At the DFT (PBE) level, monoclinic disodium carbonate (remark: doubtful) shows a minimum optical phonon frequency ω_min at the Γ point (imaginary modes negative) of -81.83 cm^-1.

When CoFe (CuZn type, Pm-3m) is measured, the ordered moment is 3 μB (for Fe, ordered state). According to DFT (PBE), CoFe in Cmmm has a mean density of states in a window of roughly ±0.2 eV centred on E_F of 0.856 states/eV per atom, a spin polarization around the Fermi energy of -65.42 %, a largest local magnetic moment (spin contribution) of 2.589 μ_B and a ΔE relative to R-3m of -80.11 meV atom⁻¹.

At the PET-OMat-S (machine-learned potential) level, K₃Au₃Sb₂ in R-3m (remark: without LO-TO splitting) shows an ω_max(Γ) of 181 cm^-1.

According to DFT (PBE), Er₃Ni₃Sb₄ in I-43d has a cell length a of 9.435 Å.

At the DFT (PBE) level, YNiGe in Pnma shows a computed E_CBM − E_VBM over the mesh k-points only (may exceed the true E_g, taken as 0 if below 0.1 eV) of 0.00 eV.

According to MACE-MPA-0 (machine-learned potential), Zr₃Mn₃Sn₂ in P-6m2 (remark: without LO-TO splitting) has an ω_max(Γ) of 154 cm^-1.

Measurements on GaN (wurtzite, P63mc) at ambient pressure find a band gap of 3.4 eV (optical). At the PBE0@PBE level, gallium mononitride (GaN) (at a pressure of 9 GPa) shows a computed E_g^dir of 3.967 eV.

According to DFT (PBE), ordered In₀.₅Ga₀.₅Sb in P3m1 (remark: doubtful) has an elastic stiffness constant C44 of 18.46 GPa, a Poisson's ratio from the Hill-averaged bulk and shear moduli of 0.260, a Vickers hardness (empirical model) of 3.402 GPa, a longitudinal sound velocity v_l (polycrystalline) of 3.606 km/s, a v_t (polycrystal) of 2.053 km/s and a θ_D from the mean sound velocity of 211.3 K.